Simulation summary

Crystal; Space group; Case; Method; Theoretical direct band gap [eV]; experimental value
Ba3 Hf1 O9 Ti2; P4mm; ε_biax = -1.2% in the (001) plane; RPBE; 2.231; -
Al2 Ga1 N2 P1; P2_1; same cell size and shape as GaAl2N2As; HSE06@PBE; 3.295; -
ordered SiS0.5Se1.5; C2; -; LAK; 3.097; -
Hf3 O8 Si1; Immm; (100) biaxial strain, ε∥ = -2.25%, ε⊥ = 0; GGA-PBEsol; 2.772; -
La2 O5 Ti1; Pnma; -; r²SCAN; 4.002; -
Zn2SSe; P3m1; -1.5% uniaxial strain along [0001]; GGA-PBE; 1.472; -
BiTeCl (bismuth tellurochloride); P6_3mc; +1.5% uniaxial deformation along [0001]; rVV10; 1.075; BiTeCl (P63mc): band gap 0.77 eV (an absorption edge that doping may raise slightly, at 5 K, by infrared transmission, on thin flakes)
SnSi3O8; Cmmm; on the lattice of SnGe3O8; HSE06@PBE; 3.256; -